Simulation summary

At the DFT-r2SCAN level, NaFeO2 (Fd-3m) shows an atomic volume of 10 Å^3/atom. Measurements on NaFeO2 (Pna21) find a volume of 13.60 Å³/atom (diffraction).
According to DFT-r2SCAN, tetragonal thallium pertechnetate has a formation energy per atom of -1.5 eV atom⁻¹.